Simulation summary

[HSE06] AgPt2Zr in I4/mmm, tetragonal: density of states N(E) averaged over approximately E_F ± 0.4 eV = 0.302 states/eV per atom
[HISS] L12 Cu3Au: density of states N(E) averaged over approximately E_F ± 0.4 eV = 0.211 states/eV per atom
[PBEsol] USAs in P4/nmm, tetragonal: density of states N(E) averaged over approximately E_F ± 0.4 eV = 1.599 states/eV per atom, spin polarization P close to the Fermi level = 69.03 %, maximum site-projected spin moment = 1.870 μ_B [measured: ordered moment 1.24 μB (for U, 4 K, neutron powder diffraction)]
[MS1] GaIn2Te2Se in I4mm, tetragonal, neutral Se(Ga), 30-atom supercell: density of states N(E) averaged over approximately E_F ± 0.4 eV = 0.394 states/eV per atom
[optPBE-vdW] Al3Cu2Sr in Cmcm, orthorhombic, neutral Vac(Sr), 24-atom supercell: density of states N(E) averaged over approximately E_F ± 0.4 eV = 0.321 states/eV per atom
[PBEsol] Mo4V3Ta in Pmmm, orthorhombic: density of states N(E) averaged over approximately E_F ± 0.4 eV = 0.807 states/eV per atom
[HSE06] PtHfSc in Pnma, orthorhombic: density of states N(E) averaged over approximately E_F ± 0.4 eV = 0.432 states/eV per atom
[PBEsol] Ga4Cu2EuBa in Amm2, orthorhombic: density of states N(E) averaged over approximately E_F ± 0.4 eV = 1.139 states/eV per atom, spin polarization P close to the Fermi level = 61.19 %, G_Hill = 26.18 GPa, Young's modulus (Voigt–Reuss–Hill average) = 68.09 GPa, highest Γ-point phonon frequency of the simulation cell = 225.9 1/cm, maximum site-projected spin moment = 6.815 μ_B